First-principles data

CCaN2 (space group R-3m) (under biaxial strain of -0.8% in the (0001) plane) was studied in DFT-r2SCAN, where its harmonic average of the effective mass of holes over crystal directions equals 0.860 mₑ, its E_strain equals 0.746 meV atom⁻¹ and its mean in-plane normal stress in the tension-positive convention equals -0.965 GPa.
Al3CuNi (space group P3m1) was studied in DFT-PBEsol, where its lowest zone-center optical phonon frequency (negative if imaginary) equals 166.5 cm⁻¹, its phonon resistivity ρph perpendicular to c at T = 300 K equals 4.514 micro-ohm cm, its c-axis resistivity due to electron-phonon scattering at 300 K equals 6.051 micro-ohm cm, its electron-phonon mass enhancement parameter λ equals 0.147 and its mean free path of electrons at 300 K equals 30.43 nm.
Within DFT-PBEsol, Cu3Bi2 (space group P-3m1) (remark: without LO-TO splitting) is found to have a highest-frequency Γ mode without LO–TO splitting of 182 cm⁻¹.
body-centered cubic Ta (under biaxial strain of +1% in the (001) plane) was studied in optB88-vdW, where its basal-plane ρλ equals 4.262 10⁻¹⁶ Ω m², its ρλ along the c-axis equals 4.043 10⁻¹⁶ Ω m², its E_strain equals 2.234 meV atom⁻¹ and its mean in-plane normal stress in the tension-positive convention equals 2.023 GPa.
Be (space group P63/mmc) (under biaxial strain of +1.5% in the (10-10) plane) was studied in DFT-PBE, where its average DOS within approximately ±0.2 eV of the Fermi level equals 0.062 states/eV per atom, its orientationally averaged unscreened plasma frequency equals 5.457 eV, its ρ0λ averaged over transport directions equals 20.60 10⁻¹⁶ Ω m², its E_strain equals 3.482 meV atom⁻¹ and its mean in-plane normal stress in the tension-positive convention equals 4.720 GPa.
L12 LaSn3 (space group Pm-3m) was studied in DFT-PBEsol (remark: without LO-TO splitting), where its highest-frequency Γ mode without LO–TO splitting equals 148 cm⁻¹.
Experimentally, unstrained SiC (3-layer polytype, F-43m) has a highest zone-centre phonon of 795 cm⁻¹ (Raman). Within DFT-PBEsol, 2H-SiC (space group P63mc) (-1.2% uniaxial strain along [0001]) (remark: without LO-TO splitting) is found to have a highest-frequency Γ mode without LO–TO splitting of 844 cm⁻¹.
Within DFT-PBE, KNa3O2 (space group Pn-3m) (remark: doubtful) is found to have a harmonic average of the effective mass of holes over crystal directions of 5.054 mₑ.